1. tetragonal Ta₂CN [P4/mmm]: DFT (r2SCAN) density of states N(E) averaged over approximately EF ± 0.2 eV 0.360 states/eV per atom, mean magnitude of the group velocity on the Fermi surface 9.896 10⁵ m/s, relative total energy (P3m1 phase taken as zero) -366.3 meV per atom
2. tetragonal MoNb₅ [P4/mmm]: DFT (r2SCAN) V/N 18 Å³ per atom
3. Ca3Cu2O5 [Immm], +1% biaxial strain in the (010) plane: DFT (PBEsol) density of states N(E) averaged over approximately EF ± 0.2 eV 0.238 states/eV per atom, strain energy 1.423 meV per atom, average in-plane stress (σxx + σyy)/2 (tensile > 0) 2.202 GPa
4. monoclinic Zn₄CdS₂Te₃ [Cm]: hybrid DFT (HSE06) V/N 26 Å³ per atom
5. tetragonal Cu₃Ti₂ [I4/mmm]: DFT (PBEsol) lattice parameter a 3.090 Å, unit-cell parameter c 14.03 Å, D_calc 7.101 g/cm3, mean distance to the closest neighbouring atom 2.574 Å, minimum first-shell distance around Ti 2.602 Å, longest center-to-vertex distance in the Ti coordination polyhedron 3.090 Å; vs expt.: a = 3.13, c = 13.95 Å
6. cubic GaIr₇ [Fm3̄m]: PET-MAD-S 1.6 (machine-learned potential) lowest optical phonon frequency at Γ (imaginary shown as negative) 58.05 cm-1
7. Ag2CdBr2I2 [P1]: PET-OMat-S (machine-learned potential) formation energy per atom -0.6 eV/atom
8. tetragonal NaHSe [P4/nmm]: DFT (LDA) computed band-gap energy 2.2 eV
9. monoclinic Ge₆Se₅Te [C2/m]: DFT (PBEsol) formation energy per atom -0.2 eV/atom
10. WAlO4 [C2/m]: hybrid DFT (HSE06) computed smallest valence-to-conduction band gap at the same k-point 2.415 eV
11. orthorhombic Al₆Co₅ [Immm], -0.8% [100] uniaxial strain: PET-OMat-S (machine-learned potential) strain energy 0.668 meV per atom, axial stress under uniaxial loading (tensile positive) -2.166 GPa
12. triclinic LuSeO₃F [P1̄]: DFT (PBEsol) harmonic mean of the directional hole effective masses 1.978 m_e
13. rhombohedral Ag₆Pd [R3̄m]: vdW-DF-C09 (remark: doubtful: it includes the strain energy of another functional's geometry) formation energy per atom 0.0 eV/atom
14. SrPbBi2 [P4/mmm]: TM density of states N(E) averaged over approximately EF ± 0.2 eV 0.585 states/eV per atom, mean magnitude of the group velocity on the Fermi surface 6.980 10⁵ m/s
15. tetragonal Fe₅BGe₂ [I4/mcm], +2% equibiaxial strain in (100): PET-OMat-S (machine-learned potential) V/N 12 Å³ per atom
16. hexagonal InCoLa₃S₇ [P6₃], alternating spin-up and spin-down (0001) planes: DFT (PBEsol) maximum site-projected spin moment 1.530 μ_B
17. hexagonal WNiSb₂ [P6₃/mmc]: LDA+SOC density of states N(E) averaged over approximately EF ± 0.2 eV 0.449 states/eV per atom
18. orthorhombic CAuClSe [Cmcm], -1% equibiaxial strain in (010): TASK harmonic mean of the directional hole effective masses 1.310 m_e
19. orthorhombic Ag₅PO₄F₂ [Amm2], -3% [100] uniaxial strain: SOGGA strain energy 2.773 meV per atom, axial stress under uniaxial loading (tensile positive) -2.388 GPa
20. tetragonal In₅LiS₄Se₄ [P4̄2m], +2% [110] uniaxial strain: PET-OMAD-S (machine-learned potential) V/N 26 Å³ per atom
21. tetragonal Ga₂Al₂ScN₅ [I4̄m2]: DFT (PBEsol) electron effective mass m* 0.54 m_e
22. YNi2Ga [P63/mmc], -4.5% biaxial strain in the (0001) plane, other dimensions held: PET-OMat-S (machine-learned potential) strain energy 66.32 meV per atom, average in-plane stress (σxx + σyy)/2 (tensile > 0) -15.92 GPa
23. monoclinic GaAl₃Hg₂Te₈ [C2]: hybrid DFT (HSE06) computed band-gap energy 1.9 eV
24. orthorhombic Ni₂SrO₃ [Cmmm]: PBEsol+DMFT max. long-lived d moment (PM state) 1.804 μ_B, largest instantaneous d-shell magnetic moment 1.858 μ_B